Calculated properties

CsCl-type LuAu | MACE-MPA-0 (machine-learned potential) | polycrystalline shear modulus in the Voigt-Reuss-Hill approximation 44.68 GPa | VRH Young's modulus 116.2 GPa | elastic constant C11 158.4 GPa | elastic constant C12 66.41 GPa | elastic constant C44 43.84 GPa | VRH Poisson's ratio 0.300
Dion–Jacobson layered perovskite CsLaNb2O7, uniaxially strained by +1.5% along [001] | PBEsol | computed energy band gap 1.62 eV
orthorhombic AlBN2 [Pmmn, No. 59] | rev-vdW-DF2 | V/N 9.5 Å³ per atom
tetragonal Nd2NiO4 [I4/mmm, No. 139] | PET-OMat-S (machine-learned potential) | V/N 14.0 Å³ per atom [experiment: volume 12.96 Å³/atom (diffraction)]
trigonal NaInBr4 [P3m1, No. 156], uniaxially strained by -0.5% along [11-20] | PBE+D3(BJ) | frequency of the lowest Γ-point optical mode (negative values denote imaginary frequencies) 31.62 cm⁻¹
CaCd2As2 [P-3m1] | SevenNet-0 (machine-learned potential) | frequency of the lowest Γ-point optical mode (negative values denote imaginary frequencies) 56.78 cm⁻¹
trigonal ZrTiBr3Cl3 [P31m, No. 157], (0001) in-plane biaxial strain of +1% | PBE+D3(BJ) | total magnetic moment per atom 0.04 μ_B/atom
SiSn [F-43m], +1% uniaxial strain along [111] | PET-OMat-S (machine-learned potential) | frequency of the lowest Γ-point optical mode (negative values denote imaginary frequencies) 332.0 cm⁻¹